First-principles data

In the lab, CuGaS2 (I-42d) shows a volume of 18.75 Å³/atom (diffraction). According to PBE, orthorhombic copper thiogallate (space group Pna21) has a V/N of 19.2 Å³/atom.

At the r2SCAN+U level, tetragonal KCrN2F4 (space group I-4m2) shows a V/N of 15.0 Å³/atom.

According to PBE, orthorhombic SrCaCu (space group Fmmm) has a V/N of 32.2 Å³/atom.

At the r2SCAN+U level, monoclinic K2Tl2Ni3Cl10 (space group C2/m) shows a V/N of 25.1 Å³/atom.

According to r2SCAN, tetragonal CrAl2 (space group I4/mmm) (ISPIN = 1) has a V/N of 13.6 Å³/atom.

At the r2SCAN level, Ba2Au15As2 (space group R-3m) shows a V/N of 20.8 Å³/atom.

According to r2SCAN, orthorhombic Rb2SnTa2O7 (space group Fmm2) has a V/N of 15.3 Å³/atom.

At the r2SCANh level, rhombohedral Cd3Zn3(BO3)4 (space group R3) shows a V/N of 11.4 Å³/atom.